DFT results

With EAM (force field), we obtain for Co₃Pt₅ intermetallic (P4/mmm) a shear modulus (VRH average) of 71.84 GPa, a Young's modulus (Voigt–Reuss–Hill average) of 196.8 GPa, an elastic tensor component C11 of 372.6 GPa, an elastic tensor component C12 of 186.1 GPa, an elastic tensor component C13 of 221.6 GPa and an elastic tensor component C33 of 277.1 GPa. With DFT-LDA, we obtain for rock-salt PbTe (Fm-3m) a shear modulus (VRH average) of 29.86 GPa, a Young's modulus (Voigt–Reuss–Hill average) of 74.48 GPa, an energy relative to the NiAs-type phase of -46.52 meV/atom, a Poisson's ratio (Voigt–Reuss–Hill average) of 0.247, an isotropic aggregate V_P of 3.211 km/s and a polycrystalline transverse sound velocity of 1.861 km/s. Experimentally, it has a shear modulus of 23.1 GPa, a Young's modulus of 56 GPa (cubic, polycrystal, 293 K), a Poisson's ratio of 0.28 (300 K, ultrasonic pulse-echo), a longitudinal speed of sound of 2900 m/s (NaCl type) and a transverse speed of sound of 1600 m/s, or 1.6 km/s (NaCl type). Calculations on Al₆TeSe₂S₃ (P3m1) with MACE-MPA-0+D3(BJ) (machine-learned potential) yield a shear modulus (VRH average) of 16.81 GPa, a Young's modulus (Voigt–Reuss–Hill average) of 43.10 GPa, an elastic tensor component C11 of 76.13 GPa, an elastic tensor component C12 of 25.38 GPa, an elastic tensor component C13 of 17.41 GPa and an elastic tensor component C33 of 40.56 GPa. With SevenNet-0 (machine-learned potential), we obtain for Cd₃Hg₃S₂Se₄ (P3m1) a shear modulus (VRH average) of 11.97 GPa, a Young's modulus (Voigt–Reuss–Hill average) of 32.95 GPa, an elastic tensor component C11 of 61.14 GPa, an elastic tensor component C12 of 38.96 GPa, an elastic tensor component C13 of 32.71 GPa and an elastic tensor component C33 of 69.96 GPa. Calculations on the lanthanum platinum gallium oxide LaPtGaO₆ (P312) with MACE-MPA-0 (machine-learned potential) yield a shear modulus (VRH average) of 41.05 GPa, a Young's modulus (Voigt–Reuss–Hill average) of 110.8 GPa, an elastic tensor component C11 of 196.3 GPa, an elastic tensor component C12 of 114.7 GPa, an elastic tensor component C13 of 89.07 GPa and an elastic tensor component C33 of 147.7 GPa. Calculations on YInOSe2 (P4/nmm) with GGA-PBEsol yield a shear modulus (VRH average) of 33.51 GPa, a Young's modulus (Voigt–Reuss–Hill average) of 87.82 GPa, an elastic tensor component C11 of 136.2 GPa, an elastic tensor component C12 of 53.59 GPa and an elastic tensor component C13 of 50.94 GPa. With SevenNet-0 (machine-learned potential), we obtain for Ta3Ru3GeSi2 (P-62m) a shear modulus (VRH average) of 31.82 GPa, a Young's modulus (Voigt–Reuss–Hill average) of 91.20 GPa, an elastic tensor component C11 of 274.7 GPa, an elastic tensor component C12 of 198.4 GPa, an elastic tensor component C13 of 213.3 GPa and an elastic tensor component C33 of 249.1 GPa. Calculations on Ca2MoO5 (C2) with SevenNet-0 (machine-learned potential) yield a shear modulus (VRH average) of 23.46 GPa, a Young's modulus (Voigt–Reuss–Hill average) of 63.28 GPa, a Poisson's ratio (Voigt–Reuss–Hill average) of 0.349, an isotropic aggregate V_P of 5.443 km/s, a polycrystalline transverse sound velocity of 2.624 km/s and a Debye temperature from elastic constants of 351.4 K. Calculations on CdGa2 (I4/mmm) with PET-OMat-S (machine-learned potential) yield a shear modulus (VRH average) of 5.71 GPa, a Young's modulus (Voigt–Reuss–Hill average) of 16.43 GPa, an elastic tensor component C11 of 52.32 GPa, an elastic tensor component C12 of 39.99 GPa, an elastic tensor component C13 of 40.95 GPa and an elastic tensor component C33 of 54.45 GPa. With MACE-MPA-0 (machine-learned potential), we obtain for InYPd₅AsP (P4mm) a shear modulus (VRH average) of 27.78 GPa, a Young's modulus (Voigt–Reuss–Hill average) of 76.86 GPa, an elastic tensor component C11 of 153.9 GPa, an elastic tensor component C12 of 72.28 GPa, an elastic tensor component C13 of 99.29 GPa and an elastic tensor component C33 of 139.0 GPa. With PET-MAD-S 1.6 (machine-learned potential), we obtain for CdZn₇S₇Se (P3m1) a shear modulus (VRH average) of 29.66 GPa, a Young's modulus (Voigt–Reuss–Hill average) of 78.04 GPa, an elastic tensor component C11 of 111.8 GPa, an elastic tensor component C12 of 53.02 GPa, an elastic tensor component C13 of 42.36 GPa and an elastic tensor component C33 of 136.2 GPa. With GGA-PBEsol, we obtain for In2Al3AsBi4 (R3m) (on the lattice of In2Al3AsSb4) a shear modulus (VRH average) of 19.58 GPa, a Young's modulus (Voigt–Reuss–Hill average) of 52.97 GPa, an elastic tensor component C11 of 90.32 GPa, an elastic tensor component C12 of 48.36 GPa, an elastic tensor component C13 of 41.12 GPa and an elastic tensor component C33 of 97.30 GPa. With PET-OMat-S (machine-learned potential), we obtain for MgZnGa intermetallic (P6₃/mmc) a shear modulus (VRH average) of 13.74 GPa, a Young's modulus (Voigt–Reuss–Hill average) of 37.66 GPa, an elastic tensor component C11 of 88.09 GPa, an elastic tensor component C12 of 48.76 GPa, an elastic tensor component C13 of 37.43 GPa and an elastic tensor component C33 of 47.33 GPa. Calculations on CaTl2Po4 (I4/mmm) with PET-MAD-S 1.6 (machine-learned potential) yield a shear modulus (VRH average) of 9.81 GPa, a Young's modulus (Voigt–Reuss–Hill average) of 26.46 GPa and a Poisson's ratio (Voigt–Reuss–Hill average) of 0.349. Calculations on the strontium zirconium oxide SrZrO₃ (R-3) with PET-OMat-S (machine-learned potential) yield a shear modulus (VRH average) of 47.09 GPa, a Young's modulus (Voigt–Reuss–Hill average) of 124.0 GPa, an elastic tensor component C11 of 216.0 GPa, an elastic tensor component C12 of 110.0 GPa, an elastic tensor component C13 of 66.34 GPa and an elastic tensor component C33 of 140.3 GPa. Experimentally, SrZrO3 (perovskite, Pnma) has a Young's modulus of 170 GPa. Calculations on MnTe (F-43m) with MACE-MPA-0 (machine-learned potential) (remark: not the ground state) yield a shear modulus (VRH average) of 11.73 GPa, a Young's modulus (Voigt–Reuss–Hill average) of 31.87 GPa, an elastic tensor component C11 of 47.02 GPa, an elastic tensor component C12 of 32.64 GPa, an elastic tensor component C44 of 16.29 GPa and a Poisson's ratio (Voigt–Reuss–Hill average) of 0.358. In the lab, MnTe (F-43m) shows a Young's modulus of 34 GPa (film, nanoindentation on the), a C11 of 50 GPa (film, Brillouin light scattering), a C12 of 31 GPa (film, Brillouin light scattering) and a C44 of 14.7 GPa (film, Brillouin light scattering).